{"formula": "baddeleyite-type TiO₂(001) slab", "case": "film thickness 9.9 Å", "measured": "TiO2 (P42/mnm): ionisation energy = 7.36 eV (single crystal, (001) face, photoelectron spectroscopy)", "xc": "DFT-PBEsol", "VBM depth below vacuum [eV]": 7.7}
{"formula": "ZrO2", "sg": "Pca21", "case": "(100) surface, 10.6 Å film", "xc": "DFT-PBEsol", "VBM depth below vacuum [eV]": 7.1}
{"formula": "hafnium tin sulfide (HfSnS₄)", "case": "film, in (110) orientation,, parent-cubic {100} orientation, thickness of about 8 Å, with replacement of the outermost sulfur by oxygen", "xc": "DFT-PBEsol", "VBM depth below vacuum [eV]": 5.9}
{"formula": "SnGeO₄(100) slab", "sg": "Pmn2₁", "case": "film thickness 9.3 Å", "xc": "DFT (LDA)", "VBM depth below vacuum [eV]": 6.9}
{"formula": "rubidium lanthanum oxide (RbLaO₂)", "sg": "R3̄m", "case": "(112̄0) slab, film thickness 5.6 Å", "xc": "DFT-PBE", "VBM depth below vacuum [eV]": 2.8}
{"formula": "Al₈Te₂Se₃S₃", "sg": "Cm", "case": "two-dimensional (2D) nanosheet, 2-layer-thick film", "xc": "HSE06@PBE", "remark": "doubtful", "VBM depth below vacuum [eV]": 5.6}
{"formula": "PtPdSe₂S₂(010) slab", "sg": "P2₁/c", "case": "film thickness 5.6 Å", "xc": "DFT-PBE", "VBM depth below vacuum [eV]": 5.1}
{"formula": "SiO₂(110) slab", "sg": "C222₁", "case": "film thickness 4.3 Å", "measured": "SiO2 (amorphous): ionisation energy = 9.4 eV", "xc": "DFT (LDA)", "VBM depth below vacuum [eV]": 8.7}